DFT results

We ran HLE17 on HfTiO4 (hafnium titanate) (space group P4/nmm) and found that its computed VBM–CBM gap is 1.53 eV. In experiments on HfTiO4 (orthorhombic, Pbcn), the optical gap is 3.42 eV (film, annealed, indirect allowed transition, XPS Hf:Ti 0.38:0.62, optical absorption).
When C12H14Cl4N4O2Pt (space group P-1) (at 4.5 GPa) is calculated with HSE06+D3(BJ), the me* is 2.53 m₀.
When Zr3In2Ga (space group P4/mmm) (uniaxial strain ε = -2.25% along [100]) is calculated with DFT (PBEsol), the N(E) within ~0.2 eV of EF is 0.761 states/eV per atom, the E_strain is 4.777 meV atom⁻¹ and the applied uniaxial stress (σ > 0 for tension) is -2.927 GPa.
We ran DFT (PBEsol) on NbCo3Ti2 (space group P4/mmm) and found that its density is 7.849 g/cm^3, its average nearest-neighbor distance ⟨dNN⟩ is 2.499 Å, its a is 2.872 Å, its c is 9.373 Å and its mean distance between the titanium site and the 8 closest atoms is 2.482 Å.
We ran r2SCAN meta-GGA on Sc5PSe4 (space group I4/m) (at 2 GPa) and found that its N(E) within ~0.2 eV of EF is 0.466 states/eV per atom.
We ran PET-OMat-S (machine-learned potential) on Ta3NbC4 (space group Fmm2) and found that its Voigt–Reuss–Hill shear modulus is 115.7 GPa, its modulus of elasticity (Hill average) is 303.9 GPa, its Poisson's ratio νH in the Hill approximation is 0.314, its polycrystalline longitudinal sound velocity is 5.913 km/s, its S-wave velocity of the polycrystalline material is 3.080 km/s and its θD^el is 452.8 K.
We ran r2SCAN meta-GGA on Ca4AgSnN2 (space group Amm2) (+2.4% strain along [001], no Poisson relaxation) and found that its average nearest-neighbor distance ⟨dNN⟩ is 2.494 Å, its shortest Ca–neighbor distance in the first coordination shell is 2.393 Å and its distance from calcium to the furthest atom in its first coordination sphere is 2.525 Å.
We ran r2SCAN meta-GGA on FePbGe (space group Pbcm) and found that its density is 9.803 g/cm^3, its average nearest-neighbor distance ⟨dNN⟩ is 2.698 Å, its a is 6.585 Å, its b lattice parameter is 6.599 Å and its c is 5.234 Å.
We ran r2SCAN meta-GGA on MgCoFe2B (space group P4/mmm) and found that its volume is 12.0 A^3/atom.
We ran r2SCAN meta-GGA on Pd3NiAu2 (space group P4/mmm) (spins alternating (100) planes) and found that its net spin moment is 0.00 μB/atom.
We ran MACE-MPA-0 (machine-learned potential) on Cs3MoO3H3 (space group R3) (+2% uniaxial strain along [1-100]) (remark: doubtful: the cell's symmetry or starting geometry may have kept it from a lower structure) and found that its E_strain is 0.851 meV atom⁻¹ and its applied uniaxial stress (σ > 0 for tension) is 0.627 GPa.
When Zr4CdC3 (space group P6_3/mmc) is calculated with r2SCAN meta-GGA, the density is 6.754 g/cm^3, the average nearest-neighbor distance ⟨dNN⟩ is 2.402 Å, the a is 3.349 Å, the c is 25.99 Å and the mean distance between the Zr site and its first-shell neighbors is 2.340 Å.
We ran AM05 on a nanosheet of AgF (silver monofluoride) (isotropic in-plane strain of -2%) and found that its E_vac − EF is 6.53 eV.
When C8H4P2 (space group P2_1/c) is calculated with HSE06+D3, the computed Eg^dir is 2.760 eV and the mh* (harmonic average over directions) is 1.600 m₀.
We ran HSE06+D3 on Bi2Sb2Te3S3 (space group Pm) and found that its volume is 30.0 A^3/atom.
When thortveitite (scandium pyrosilicate) (space group C2/m) (at 5 GPa) is calculated with HSE06+BSE, the lowest direct exciton binding energy is 1.139 eV, the lowest optically allowed excitonic transition energy is 6.004 eV and the refractive index at λ = 589 nm from the Bethe–Salpeter equation is 1.877. Measurements on Sc2Si2O7 (C2/m) at ambient pressure find a refractive index of 1.803 (at 589 nm, greatest principal value).
We ran r2SCAN meta-GGA on HgCd3Se3Te (space group P3m1) and found that its ΔHf is -0.59 eV per atom.
We ran PET-OMat-S (machine-learned potential) on CaPtAl4Ge2 (space group R-3m) and found that its C44 is 34.86 GPa, its Poisson's ratio νH in the Hill approximation is 0.287, its polycrystalline longitudinal sound velocity is 4.733 km/s, its S-wave velocity of the polycrystalline material is 2.587 km/s and its θD^el is 315.0 K.
When SrVF6 (space group R-3m) (alternating spin-up and spin-down (0001) planes) is calculated with HSE06 hybrid DFT, the computed VBM–CBM gap is 3.35 eV.
When GeSi12C (space group R3m) ((0001) in-plane biaxial strain of +1%) is calculated with DFT (PBEsol), the volume is 19.1 A^3/atom.
We ran HSE06 hybrid DFT on B5AlP5As (space group P3m1) and found that its computed VBM–CBM gap is 0.47 eV.
We ran DFT (PBEsol) on AgInSe2 (silver indium diselenide) (space group R3m) (50% unlike-species pairs, Pm ordering) and found that its a is 4.234 Å, its c is 21.02 Å, its density is 5.751 g/cm^3 and its average nearest-neighbor distance ⟨dNN⟩ is 2.576 Å. Experiment gives AgInSe2 (chalcopyrite, I-42d) a density of 5.82 g/cm³ (298 K).
We ran HSE06 hybrid DFT on Cr3PtN (space group P-4m2) (remark: doubtful: it includes the strain energy of another functional's geometry) and found that its ΔHf is -0.37 eV per atom.
When SrMg2Ir4Si4 (space group I-42m) is calculated with vdW-DF-cx (remark: doubtful: it includes the strain energy of another functional's geometry), the ΔHf is -0.71 eV per atom.
We ran DFT-LDA on Ag2MnSiS4 (space group I-42m) (spins up-up-down) and found that its maximum site-projected spin moment is 4.269 Bohr magnetons and its ΔE vs. the calculation with initially parallel spins is -21.45 meV per Mn atom.
We ran MACE-MPA-0 (machine-learned potential) on URu4B (space group P6/mmm) and found that its volume is 15.1 A^3/atom.
We ran rVV10 on C28H16S2 (space group P21/c) (at 4.5 GPa) (remark: without LO-TO splitting) and found that its maximum zone-center phonon frequency (no LO-TO splitting) is 3236 cm⁻¹.
We ran mBJ on AcCd2BiO6 (space group R3) ((0001) in-plane biaxial strain of -3.6%, no out-of-plane cell relaxation) and found that its me* is 0.45 m₀.
We ran r2SCAN+D3(BJ) on VSn2SSe5 (space group P3m1) and found that its N(E) within ~0.2 eV of EF is 0.291 states/eV per atom, its spin polarisation in the vicinity of the Fermi level is 75.79 % and its maximum site-projected spin moment is 1.522 Bohr magnetons.
We ran r2SCAN meta-GGA on CdHg3Zn3Te7 (space group R3m) ((0001) in-plane biaxial strain of +2.4%) and found that its out-of-plane strain ε⊥ for the (0001) orientation is -1.622 %.
We ran r2SCAN meta-GGA on manganese aluminium boride MAB phase (↑↑↓) and found that its N(E) within ~0.4 eV of EF is 0.450 states/eV per atom, its spin polarisation in the vicinity of the Fermi level is 4.40 % and its maximum site-projected spin moment is 2.213 Bohr magnetons. Experiment gives Mn2AlB2 (Cmmm) an ordered moment of 0.71 μB (for Mn, at 1.6 K, by neutron diffraction).
We ran GAM on MgCd2ZnTe4 (space group P-42m) (remark: doubtful) and found that its static dielectric constant is 12.4.